First-principles data

formula, space group, system, theory, remark, result, measured
ordered Cd₀.₅Zn₀.₅S, P6₃mc, biaxially strained by -1% in the (10-10) plane, Stillinger-Weber (force field), -, strain energy per atom 2.122 meV atom⁻¹; mean in-plane normal stress in the tension-positive convention -1.562 GPa, -
ordered Cd₀.₅Zn₀.₅Se, R3m, -, DFT (PBEsol), -, mass density 5.523 g/cc; avg. NN distance rNN 2.491 Å; lattice parameter a 4.135 Å; unit-cell parameter c 20.45 Å; mean distance between the selenium site and the 4 closest atoms 2.543 Å, -
ordered In₁.₅Ga₀.₅O₃, R32, -, r2SCAN+D3(BJ)-ATM, -, volume per atom 11.9 Å³ per atom, -
KLiTe, P4/nmm, biaxially strained by -1.5% in the (001) plane, r2SCAN+D3(BJ), -, volume per atom 28.7 Å³ per atom, unstrained KLiTe (P4/nmm): volume = 30.12 Å³/atom (diffraction)
Sc₂In₃AlN₆, Pm, "+2% strain along the [100] axis, no transverse cell relaxation", DFT (PBEsol), -, electron band mass 0.25 m₀, -
titanium dioxide(B), -, -, DFT (PBE), without LO-TO splitting, top zone-centre optical mode 815 cm⁻¹, "TiO2 (C2/m): highest zone-centre phonon = 857 cm⁻¹ (nanostructure, Raman spectroscopy)"
rock-salt BaTe, Fm-3m, -, DFT (r2SCAN), without LO-TO splitting, top zone-centre optical mode 94 cm⁻¹, -
cubic strontium zirconate, -, -, HSE06@PBE, -, computed energy band gap 5.17 eV, -
YCo₄B, P6/mmm, -, optB88-vdW, -, magnetization M 0.55 μB/atom, "saturation moment per atom = 0.45 μB (4.2 K, magnetization isotherms up to 9 T)"
R8 silicon, R-3, -, PW91, -, volume per atom 18.3 Å³ per atom, "Si (Fd-3m): volume = 20.02 Å³/atom (300 K, diffraction)"
LiZnP, F-43m, -, vdW-DF-C09, -, bulk modulus B 71 GPa, -
gamma-indium monoselenide, -, "(0001) biaxial strain, ε∥ = +1%, ε⊥ = 0", PBE+D3(BJ), -, avg. NN distance rNN 2.673 Å; shortest bond length from In to its first coordination sphere 2.673 Å; longest In–X distance (X = first-shell neighbor) 2.801 Å, -
Mg₃Bi, Pm-3m, in the unit cell of Mg₃Sb, DFT (PBEsol), -, bulk modulus B 54 GPa, -
BiMnO₂S, P4mm, in the unit cell of BiCoO₂S, r2SCAN+rVV10, -, computed energy band gap 0.00 eV, -
W₃MoS₂Se₆, Pm, -1.5% uniaxial deformation along [010], PBE+D3(BJ), -, "strain energy per atom 2.888 meV atom⁻¹; σ (uniaxial, tension positive) -3.179 GPa", -
Nb₂CIn MAX phase, P6₃/mmc, -, DFT (PBEsol), -, E_form -0.54 eV per atom, -